Calculated properties

* tetragonal Y2Sc2GaN5 (I4/mmm, tetragonal): DFT-PBE (remark: doubtful: the gap is so narrow that the bands may be inverted) hole mass (harmonic mean over directions) 0.369 m_e
* monoclinic CuScSi2O6 (C2/c, monoclinic): DFT-PBEsol density 3.121 g/cm³, mean distance to the nearest neighbour 1.677 Å, lattice constant a 10.59 Å, lattice constant b 11.45 Å, lattice constant c 5.001 Å, β of the conventional cell 113.8 °
* wolframite NiWO4, non-spin-polarized: DFT-r2SCAN lattice constant a 4.518 Å, lattice constant b 5.591 Å, lattice constant c 4.891 Å, density 8.240 g/cm³, mean distance to the nearest neighbour 1.885 Å [lab value: NiWO4 (monoclinic wolframite, P2/c): a = 4.599, c = 4.907 Å (diffraction, on the paper's own axes)]
* tetragonal Y2CoAg (P4/mmm, tetragonal): DFT-r2SCAN net moment 0.2 μB per atom